Calculated properties

Zn₂Ge₂P₂SbAs (space group P1), +1.6% (001) biaxial strain | DFT (LDA) | volume: 22.3 A^3/atom
Ta5Mo2 (space group R-3m) | DFT (PBEsol) | bulk modulus: 226 GPa
intermetallic Au₃AgZn₂ (space group P4/mmm) | r2SCAN+rVV10 | formation energy: -0.18 eV per atom
NaAg₂BiBr₆ (sodium silver bismuth bromide) (space group R3) | DFT (PBEsol) | Hill shear modulus: 5.77 GPa | Young's modulus (Voigt–Reuss–Hill average): 16.21 GPa | stiffness matrix element C11: 35.78 GPa | stiffness matrix element C12: 24.92 GPa | stiffness matrix element C13: 24.38 GPa | stiffness matrix element C33: 35.33 GPa
CaF2 (space group Fm-3m), -1.5% uniaxial strain along [110] | DFT (r2SCAN) | lowest ω_opt(Γ) (< 0 if imaginary): 255.1 cm^-1 | average lattice thermal conductivity at 300 K: 11.20 W/m-K | mean κ_lat of the monoisotopic crystal at T = 300 K: 11.27 W/m-K; vs lab value: unstrained CaF2 (cubic, Fm-3m): thermal conductivity 9.71 W/(m K) (single crystal, 309 K)
HfW₃Se₇Te (space group P3m1) | DFT (LDA) | average DOS within approximately ±0.4 eV of the Fermi level: 0.156 states/eV per atom
SrBi₂O₄ (strontium bismuth oxide) (space group C2/m), under uniaxial strain of +2% in the [001] direction, other dimensions fixed | r2SCAN+D3(BJ) | ΔE vs. the undeformed cell: 0.780 meV/atom | uniaxial stress (tension positive): 0.656 GPa
intermetallic Cr₃Bi₂ (space group R-3m) | OFR2 | average DOS within approximately ±0.2 eV of the Fermi level: 0.656 states/eV per atom
CdZnGe2Bi4 (space group I-4), -1.5% biaxial strain in the (001) plane | hybrid DFT (HSE06) | calculated band gap E_g: 0.00 eV
intermetallic ZrCuIn (space group P6₃mc) | hybrid DFT (HSE06) | bulk modulus: 107 GPa
SrMgZn₂Si₂ (strontium magnesium zinc silicide) (space group C2/m) | HISS | calculated band gap E_g: 0.00 eV
β-GaS, +2% [11-20] uniaxial strain | SevenNet-0+D3(BJ) (machine-learned potential) | volume: 21.4 A^3/atom; vs lab value: unstrained GaS (P63/mmc): volume 21.57 Å³/atom (diffraction)
CsRbH₄As₂ (space group Pm) | BLYP | volume: 28.8 A^3/atom
HfZr₂O₆ (hafnium zirconium oxide) (space group Cm) | MACE-MPA-0 (machine-learned potential) | lowest ω_opt(Γ) (< 0 if imaginary): 102.2 cm^-1
Pb₂Cd₂S₃Te (space group Pm), under uniaxial strain of +4.5% in the [010] direction, other dimensions fixed | SevenNet-0 (machine-learned potential) | ΔE vs. the undeformed cell: 6.392 meV/atom | uniaxial stress (tension positive): 1.385 GPa
Ga₃AlAs₂Sb₂ (space group Pmm2), +1.6% equibiaxial strain in (100), other strain components zero | rev-vdW-DF2 | ΔE vs. the undeformed cell: 4.401 meV/atom | average in-plane normal stress (+ tensile, − compressive): 1.784 GPa
SrRhGe₃ (strontium rhodium germanide) (space group I4mm), under 5 GPa | HSE12 | lowest ω_opt(Γ) (< 0 if imaginary): 109.2 cm^-1
intermetallic CaLu₂Ru (space group P4/mmm), keeping the CaY₂Ru lattice | DFT (r2SCAN) | average DOS within approximately ±0.2 eV of the Fermi level: 0.633 states/eV per atom | direction-averaged Drude plasma frequency: 3.597 eV | ω_p (basal plane): 3.131 eV | free-carrier plasma energy in the c direction: 4.382 eV | bulk resistivity × MFP, directional mean: 20.59 10⁻¹⁶ Ω m² | in-plane ρ_0 × λ (⊥ c): 25.41 10⁻¹⁶ Ω m²
Ga₂InNSb₂ (space group Cm) | hybrid DFT (HSE06) | average DOS within approximately ±0.4 eV of the Fermi level: 0.041 states/eV per atom
MgCd₅S₆ (magnesium cadmium sulfide) (space group Cm), -2.4% (010) biaxial strain | hybrid DFT (HSE06) | calculated minimum vertical band gap: 2.409 eV
intermetallic ZrPd₂Sn (space group P6₃/mmc) | PET-OMAD-S (machine-learned potential) | Hill shear modulus: 51.50 GPa | Young's modulus (Voigt–Reuss–Hill average): 138.2 GPa | stiffness matrix element C11: 223.4 GPa | stiffness matrix element C12: 127.2 GPa | stiffness matrix element C13: 96.67 GPa | stiffness matrix element C33: 222.0 GPa
Mg₃Zn₄O₇ (magnesium zinc oxide) (space group R3m), +1% (0001) biaxial strain | DFT (PBEsol) (remark: doubtful) | ε_∞ (isotropic average): 4.155 | orientationally averaged refractive index in the long-wavelength limit: 2.038
B2 ScAg | PET-OMAD-S (machine-learned potential) | Hill shear modulus: 32.17 GPa | Young's modulus (Voigt–Reuss–Hill average): 85.75 GPa | stiffness matrix element C11: 107.4 GPa | stiffness matrix element C12: 74.56 GPa | stiffness matrix element C44: 50.31 GPa | largest normal-mode wavenumber at the simulation cell's Brillouin-zone center: 212.7 cm^-1
intermetallic Nb₃Mo₄Cu (space group I4/mmm) | DFT (PBEsol) | lowest ω_opt(Γ) (< 0 if imaginary): 109.5 cm^-1
NdTeF (space group Cmme) | SevenNet-0 (machine-learned potential) | formation energy: -2.60 eV per atom
CdMn₂SnO₆ (cadmium manganese tin oxide) (space group R3) | DFT (r2SCAN) | density ρ: 6.367 g cm⁻³ | average distance from each atom to its closest neighbor: 1.994 Å | lattice parameter a: 5.248 Å | c-axis length: 14.33 Å | average nearest-neighbor distance at the 3-coordinate Cd site: 2.210 Å
TiNbAl4 (space group Amm2) | MS-PBEl | average DOS within approximately ±0.2 eV of the Fermi level: 0.408 states/eV per atom
CdZn₂Se₃ (cadmium zinc selenide) (space group P3m1), under 1.5 GPa | Stillinger-Weber (force field) (remark: without LO-TO splitting) | highest phonon wavenumber at q = 0 (without LO–TO splitting): 333 cm^-1
TiSiO₄ (space group F-43m) | DFT (r2SCAN) (remark: without LO-TO splitting) | highest phonon wavenumber at q = 0 (without LO–TO splitting): 1095 cm^-1
In₂Al₂PAs₃ (space group P3m1), -2.4% (10-10) biaxial strain | DFT (PBEsol) | ΔE vs. the undeformed cell: 11.69 meV/atom | average in-plane normal stress (+ tensile, − compressive): -3.201 GPa
Pb₃Se₂Te (space group P-3m1) | DFT (PBEsol) | formation energy: -0.48 eV per atom
LaInO₃ (lanthanum indium oxide) (space group R-3c) | DFT (LDA) | volume: 13.5 A^3/atom; vs lab value: LaInO3 (Pnma): volume 13.97 Å³/atom (295 K, diffraction)